{"formula": "ScNiCu (021)", "sg": "No. 63", "case": "spin-paired calculation", "xc": "r²SCAN", "surface energy σ [J/m²]": 1.68}
{"formula": "Mg2GaSbO6", "sg": "No. 146", "case": "temperature: 300", "xc": "Boltzmann equation in r²SCAN", "κ_l,avg (300 K, phonon BTE, r2SCAN) [W/m·K]": 10.97, "r2SCAN phonon thermal conductivity κ_ph in the direction of poorest heat conduction at 300 K [W/m·K]": 10.32, "highest-to-lowest directional ratio of lattice thermal conductivity κ_l at 300 K obtained by solving the BTE with r2SCAN force constants": 1.09, "mean relative spectral width of the phonon modes at 300 K from Boltzmann transport theory at the r²SCAN level [%]": 1.41, "relative coherence contribution to the lattice thermal conductivity at 300 K (BTE, r2SCAN) [%]": 2.93}
{"formula": "SmNbB4", "sg": "P6/mmm", "xc": "r²SCAN", "remark": "4f moments left out", "total magnetic moment per atom [μB/atom]": 0.00}
{"formula": "La5InTe4", "sg": "No. 87", "xc": "r²SCAN+rVV10", "mass per unit volume [g/cm3]": 6.41, "E_compound − E_competing phases [meV atom⁻¹]": 0, "atomisation energy per atom [eV per atom]": 4.99, "DOS at E_F [per eV per atom]": 0.45}
{"formula": "zinc blende MgS", "observed": "MgS (Fm-3m): formation enthalpy = -346 kJ/mol, or -1.793 eV/atom (298.15 K)", "xc": "HSEsol", "enthalpy of formation [eV per atom]": -1.57}
{"formula": "MgSb2O6", "sg": "No. 162", "observed": "MgSb2O6 (P42/mnm): volume = 10.97 Å³/atom (diffraction)", "xc": "r²SCAN", "V/N [Å³ per atom]": 11.7}
{"formula": "ScNi4As2", "sg": "No. 136", "xc": "r²SCAN", "G-modulus [GPa]": 66, "modulus of elasticity [GPa]": 174}
{"formula": "Zr3ON", "sg": "No. 12", "xc": "r²SCAN", "B_0 [GPa]": 186}
{"formula": "Ga2BiP", "sg": "No. 122", "xc": "r²SCAN", "total magnetic moment per atom [μB/atom]": 0.00}
{"formula": "Pr2O2S", "sg": "P-3m1", "observed": "formation enthalpy = -1743 kJ/mol (powder, average of compiled experimental values)", "xc": "r²SCAN", "enthalpy of formation [eV per atom]": -3.33}
{"formula": "Sc4Cu3Zn", "sg": "No. 123", "xc": "r²SCAN, with independent particles", "extinction coefficient κ of the film at a wavelength of 193 nm": 2.25, "real part of the film's complex refractive index at 193 nm": 1.61}
{"formula": "Cu7Ga", "sg": "No. 225", "xc": "r²SCAN", "middle principal plasma frequency normalised by the highest": 1, "planar-surface α_s [%]": 21, "light transmittance τ_v of a layer of thickness 10 nm under daylight illumination [%]": 40, "−ε_1/ε_2 at 633 nm": 1.73, "reflectivity R(λ = 633 nm) [%]": 77, "variation of reflectance R with polarisation at 633 nm [points]": 0}
{"formula": "monoclinic Y2WO6", "xc": "HSE06", "calculated electronic band gap [eV]": 4.86}
{"formula": "MgNiIn4", "sg": "No. 63", "xc": "r²SCAN+rVV10", "total magnetic moment per atom [μB/atom]": 0.00}
{"formula": "BaAg2F4", "sg": "No. 88", "xc": "evGW0", "calculated electronic band gap [eV]": 4.82}
{"formula": "monoclinic ZnAs2", "observed": "band gap = 0.92 eV", "xc": "HSE06", "calculated E_g (direct) [eV]": 1.13}